First-principles data

rMS-RPBEl predicts that InNbO4 (Pnc2) (+2.4% biaxial strain in the (001) plane, other dimensions held) has an E$_{strain}$ of 14.53 meV/atom and a mean in-plane stress (negative in compression) of 8.019 GPa.
rVV10 predicts that BiSAt (P2$_1$/m, no. 11) (+3% strain applied along the [100] axis) has a lowest optical-branch frequency at the BZ center (negative for an imaginary mode) of 35.47 1/cm.
DFT-LDA gives GaAlPSb (Pmm2) (remark: doubtful: the gap is so narrow that the bands may be inverted) a hole eff. mass (directional harmonic avg.) of 0.162 m0.
MACE-MPA-0 (machine-learned potential) predicts that Li$_2$AgSbS$_4$ (I$\bar{4}$2m, no. 121) has a ΔE$_f$ of -0.6 eV/atom.
PET-OMat-S (machine-learned potential) gives Li$_6$AsP (P$\bar{3}$m1, no. 164) (2/2 superlattice) a shear modulus (VRH average) of 32.37 GPa, a Hill-averaged Young's modulus of 75.21 GPa, a Poisson's ratio (Voigt–Reuss–Hill average) of 0.162, a longitudinal sound velocity v$_l$ (polycrystalline) of 6.338 km/s, a polycrystalline transverse sound velocity of 4.027 km/s and an elastic Debye temperature θ$_D$ of 530.6 K.
r²SCAN gives intermetallic CeAu2Al (Fm-3m) (lattice parameters set to CeAu2In values) a net magnetization of 0.3 μ_B/atom.
HSE predicts that LaMoN3 (Cmcm) has an atomic volume of 15 Å³/atom.
r²SCAN gives CdAlSbSe (R3m) a calculated energy gap of 0.9 eV.
GGA-PBEsol gives HfIn5 (Cmmm) (remark: without LO-TO splitting) a top zone-centre optical mode of 151 1/cm.
DFT-LDA gives NiAlP (F$\bar{4}$3m, no. 216) a lowest optical-branch frequency at the BZ center (negative for an imaginary mode) of 266.3 1/cm.
DFT-LDA predicts that Sc6Sn2C (Fm-3m) has a density of electronic states g(E) within roughly 0.2 eV on either side of the Fermi level of 0.964 states/eV per atom.
r²SCAN gives Sr3Zn2O5 (Immm) a ρ of 5.438 g cm⁻³, an average nearest-neighbor distance of 2.172 Å, a lattice parameter a of 3.441 Å, a length of lattice vector b of 4.005 Å, a lattice constant c of 20.99 Å and an average distance d$_{avg}$ from Zn to the 4 nearest atoms of 2.013 Å.
GW (G₀W₀@HSE06) gives Sc2SSeH2 (P-3m1) a calculated direct gap E$_g$,dir of 2.346 eV.
GGA-PBEsol gives Hf4AlSnC2 (P-6m2) a lowest optical-branch frequency at the BZ center (negative for an imaginary mode) of 53.47 1/cm, a phonon-induced electrical resistivity parallel to the basal plane at 300 K of 13.60 μΩ-cm, a ρ$_c$ (phonon-limited, 300 K) of 27.71 μΩ-cm, an electron-phonon coupling strength λ of 0.246 and a conduction-electron mean free path at 300 K of 11.93 nm.
r2SCAN+D3(BJ) gives Cs$_2$NbF$_4$ (I4/mmm, no. 139) a ΔE$_f$ of -2.5 eV/atom.
AM05 gives Cd$_6$TeS$_4$Se (Cm, no. 8) a calculated direct gap E$_g$,dir of 0.886 eV.
r²SCAN predicts that Rb$_4$STe (R$\bar{3}$m, no. 166) (remark: without LO-TO splitting) has a top zone-centre optical mode of 163 1/cm.
DFT-LDA predicts that 3R-molybdenum(IV) telluride (-1.5% isotropic strain within the (0001) plane) has a calculated direct gap E$_g$,dir of 1.155 eV. When unstrained MoTe2 (P63/mmc) is measured, the smallest direct gap is 1.03 eV (room-temperature photoluminescence).
GGA-PBEsol predicts that CdZn$_4$SeTe$_4$ (R3m, no. 160) (-2.4% isotropic strain within the (10$\bar{1}$0) plane) has a calculated energy gap of 0.3 eV.
DFT-LDA predicts that Ti2CoGa (F-43m) has an atomic volume of 13 Å³/atom.
r2SCAN+D3(BJ) gives MgThIBr$_5$ (Cm, no. 8) an atomic volume of 36 Å³/atom.
TASK gives Pb$_2$CdSn$_2$S$_5$ (R$\bar{3}$m, no. 166) an electron band mass of 0.35 m0.
GGA-PBEsol predicts that Ni$_4$BC (P4/mmm, no. 123) (keeping the Ag$_4$BC lattice) has a calculated energy gap of 0.0 eV.
HSE predicts that Fe$_3$GaAl$_2$ (P4/mmm, no. 123) (-2.4% isotropic strain within the (001) plane) has an atomic volume of 12 Å³/atom.
SevenNet-0+D3(BJ) (machine-learned potential) predicts that SbTaO$_4$ (Cmc2$_1$, no. 36) has a shear modulus (VRH average) of 37.36 GPa, a Hill-averaged Young's modulus of 96.68 GPa, a Poisson's ratio (Voigt–Reuss–Hill average) of 0.294, a longitudinal sound velocity v$_l$ (polycrystalline) of 4.170 km/s, a polycrystalline transverse sound velocity of 2.253 km/s and an elastic Debye temperature θ$_D$ of 312.2 K.
PET-OMAD-S (machine-learned potential) gives Rb$_4$Pt$_2$S$_2$TeSe (Cm, no. 8) (remark: without LO-TO splitting) a top zone-centre optical mode of 304 1/cm.
PBEsol+D3(BJ) predicts that Mg$_2$Cd$_3$Se$_3$Te$_2$ (R3m, no. 160) (-1.2% strain applied along the [0001] axis) has a calculated direct gap E$_g$,dir of 0.465 eV.
r²SCAN predicts that Pb$_4$STe$_3$ (R3m, no. 160) has a ΔE$_f$ of -0.4 eV/atom.
vdW-DF gives Mg$_2$AsH (R$\bar{3}$m, no. 166) a calculated direct gap E$_g$,dir of 2.016 eV.
HSE predicts that LaPtAu2 (I4/mmm) has an atomic volume of 21 Å³/atom.
HSE gives K$_2$HgSe$_2$ (I4/mmm, no. 139) a calculated energy gap of 2.5 eV.
GGA-PBEsol gives BaSrSi$_4$ (Immm, no. 71) a ΔE$_f$ of -0.4 eV/atom.